## CaAg2GeS3Se (P21), on the lattice of SrAg2GeS3Se
hybrid DFT (HSE06) results
computed smallest direct gap: 1.462 eV

## Sn3GeO8 (Pmmm), +1% biaxial strain in the (010) plane, other dimensions held
DFT (LDA) results
computed smallest direct gap: 0.341 eV

## β-TeO$_3$, +2.25% shear strain between [1-100] and [11-20]
r2SCAN-L results
computed smallest direct gap: 1.695 eV

## monoclinic C$_2$H$_4$O$_2$SSe (#7), -3% uniaxial strain along [010], other dimensions held
HSE06+D3 results
computed smallest direct gap: 4.646 eV

## rhombohedral magnesium aluminum sulfide Mg$_3$Al$_2$S$_6$ (#146), on the lattice of Mg3Al2Se6
hybrid DFT (HSE06) results
computed smallest direct gap: 3.485 eV
G$_{VRH}$: 21.84 GPa
Hill-averaged Young's modulus: 51.93 GPa
stiffness matrix element C11: 59.34 GPa
stiffness matrix element C12: 14.61 GPa
stiffness matrix element C13: 10.13 GPa

## tetragonal sodium zinc aluminum selenide NaZn$_2$AlSe$_4$ (#121)
DFT (r2SCAN) results
computed smallest direct gap: 2.159 eV

## CdPb2ZnO4 (Imm2), at 7.5 GPa
hybrid DFT (HSE06) results
computed smallest direct gap: 2.262 eV

## monoclinic ordered Mg$_2$SI$_{1.5}$Br$_{0.5}$ (#8)
HISS results
computed smallest direct gap: 3.823 eV
hole effective mass (harmonic mean over directions): 0.523 mₑ

## WSe2 (P-6m2)
HSEsol results
computed smallest direct gap: 1.932 eV
expt.: WSe2 (P63/mmc): smallest direct gap 1.69 eV (as the energy of the A exciton, extrapolated to 0 K, by reflectance contrast spectroscopy, on a flake 20 nm thick)

## tetragonal rubidium titanium tungsten nitride Rb$_2$TiWN$_4$ (#82), -1% biaxial strain in the (001) plane
hybrid DFT (HSE06) results
computed smallest direct gap: 2.857 eV
hole effective mass (harmonic mean over directions): 0.661 mₑ
strain energy: 1.116 meV atom⁻¹
mean in-plane normal stress in the tension-positive convention: -0.961 GPa

## triclinic C$_6$H$_4$F$_4$Br$_2$P$_2$ (#2)
HSE06+D3 results
computed smallest direct gap: 3.888 eV

## vacancy-ordered double perovskite Cs2PtCl6, +0.8% [110] uniaxial strain
GW (G₀W₀@r2SCAN) results
computed smallest direct gap: 4.556 eV
expt.: unstrained Cs2PtCl6 (Fm-3m): optical gap 2.16 eV (powder)

## tetragonal Bi$_2$OS$_2$ (#129)
r2SCAN+D3(BJ) results
computed smallest direct gap: 1.168 eV
expt.: band gap 0.99 eV (tetragonal layered, CeOBiS2 type, powder, diffuse reflectance)

## rhombohedral magnesium zirconium lead oxide Mg$_2$ZrPbO$_6$ (#146)
DFT (LDA) results
computed smallest direct gap: 2.364 eV

## triclinic C$_4$H$_5$NO$_4$Se (#2)
HSE06+D3(BJ) results
computed smallest direct gap: 4.773 eV

## orthorhombic lead bismuth indium sulfide Pb$_2$BiInS$_5$ (#36), on the lattice of Ba2BiInS5
M08-HX results
computed smallest direct gap: 4.512 eV

## tetragonal Na$_2$LiSbSe$_4$ (#82)
hybrid DFT (HSE06) results
computed smallest direct gap: 2.633 eV
hole effective mass (harmonic mean over directions): 2.353 mₑ
median energy of optical excitations: 6.100 eV

## monoclinic potassium silver mercury sulfide KAgHgS$_2$ (#12), +3% biaxial strain in the (010) plane, other dimensions held
hybrid DFT (HSE06) results
computed smallest direct gap: 1.175 eV
strain energy: 4.897 meV atom⁻¹
mean in-plane normal stress in the tension-positive convention: 0.959 GPa

## rhombohedral K$_5$H$_4$Cl (#166)
vdW-DF3-opt2 results
computed smallest direct gap: 3.550 eV

## monoclinic Rb$_3$NbCO$_8$ (#8)
DD-r2SCANH results
computed smallest direct gap: 8.190 eV

## monoclinic CaIn$_2$SiO$_6$ (#9), -2.4% biaxial strain in the (001) plane
r2SCAN0 results
computed smallest direct gap: 4.989 eV

## trigonal cesium rubidium palladium silicide CsRbPdSi$_2$ (#156)
hybrid DFT (HSE06) results
computed smallest direct gap: 0.970 eV
hole effective mass (harmonic mean over directions): 0.648 mₑ

## tetragonal BSb (#136)
B3PW91 results
computed smallest direct gap: 1.813 eV

## In4SnS4 (Pa-3), on the lattice of In4SnSe4
HSEsol results
computed smallest direct gap: 1.698 eV
hole effective mass (harmonic mean over directions): 0.520 mₑ